First-principles data

Within r2SCAN, CdAsP (space group P4122) is found to have a formation energy of -0.16 eV per atom. Within r2SCAN+DMFT at 600 K, the copper vanadium oxide Cu2V6O15 (space group P-1) is found to have a resistivity's change with a tenth of the assumed scattering rate of 39 % and a paramagnet's electronic thermal conductivity at 600 K by DMFT of 0.9 W/(m K). Within r2SCAN+U, with HSE06's ε∞, the chromium niobium oxide CrNbO4 (space group C2/m) is found to have a highest vibration at Γ, with the longitudinal shift of 1001 cm⁻¹ and a static birefringence of 1.19. Within r2SCAN, Sc2Tc3Ru (space group P63/mmc) is found to have a logarithmic mean energy of the phonons that couple in r2SCAN of 15.7 meV, a London penetration depth without defects in r2SCAN of 63 nm, a coherence length without defects of 15 nm, a spread of the superconducting gap over the Fermi surface in r2SCAN of 38 % and a product of λ and the phonons' mean square energy in r2SCAN of 375 meV². CaSO4 (space group P21/c) was studied in r2SCAN+rVV10, where its bulk modulus equals 52 GPa. In the lab, CaSO4 (Cmcm) shows a bulk modulus of 54.9 GPa (295 K, Voigt-Reuss-Hill average of measured elastic constants). Within HSE06, alpha-Si3N4 (space group P31c) is found to have a calculated least direct gap of 6.21 eV, a density of 3.19 g/cm³ and an energy above competing phases of -509 meV/atom. Experiment gives Si3N4 (P31c) an optical gap of 5.6 eV (powder, diffuse reflectance edge) and a density of 3.18 g/cm³ (α, ceramic, sintered). Pt2Cu5Be5 (space group P4/nmm) was studied in r2SCAN, for the best-conducting or the mean polarisation (remark: above a zero of ε1 at 4.10 eV that is too damped to count), where its energy of the lowest plasmon for the best-conducting or the mean polarisation equals 16.40 eV. Within r2SCAN, the (11-20) surface of Na2TiF6 (space group R3) is found to have a surface energy of 0.31 J/m². Ba2SnSbO6 (space group P4/mmm) (no spin) was studied in r2SCAN, where its formation energy equals -2.31 eV per atom. rutile GeO2 (temperature: 300) was studied in r2SCAN, where its lattice thermal conductivity in its best direction at 300 K by the Boltzmann equation in r2SCAN equals 62.24 W/(m K), its mean lattice thermal conductivity with one isotope of each element at 300 K by the Boltzmann equation in r2SCAN equals 49.34 W/(m K), its share of the heat-carrying phonons' scattering that is by four-phonon collisions at 300 K by the Boltzmann equation in r2SCAN equals 2.4 %, its free path beyond which half of the heat is carried at 300 K by the Boltzmann equation in r2SCAN equals 62.0 nm, its lattice thermal conductivity along a at 300 K by the Boltzmann equation in r2SCAN equals 39.02 W/(m K) and its lattice thermal conductivity along b at 300 K by the Boltzmann equation in r2SCAN equals 39.02 W/(m K). In experiments on GeO2 (P42/mnm), the thermal conductivity is 52.9 W/(m K) (film, 1100 nm, along c, 300 K, time-domain thermoreflectance). the titanium niobium carbide TiNb2C3 (space group Immm) (spin-orbit: if heavy) was studied in isotropic Eliashberg theory in r2SCAN, where its superconducting temperature by isotropic Eliashberg theory equals 7.4 K. the (20-21) hexagonal YSF surface was studied in r2SCAN (remark: perhaps lowered by a distortion), where its surface energy equals 0.81 J/m². Within r2SCAN, intermetallic YReCo (space group Imma) (remark: with spin-orbit coupling) is found to have an energy above competing phases of 91 meV/atom. Within r2SCAN+rVV10, a (001)-oriented surface of magnesium gold antimonide MgAuSb (space group I-4c2) is found to have a surface energy of 0.63 J/m². the barium copper tin telluride BaCu2SnTe4 (space group Ama2) was studied in r2SCAN+rVV10, where its bulk modulus equals 34 GPa. Within r2SCAN, Ta2Mo4C3N3 (space group Pmm2) is found to have a net magnetic moment of 0.00 μB per atom.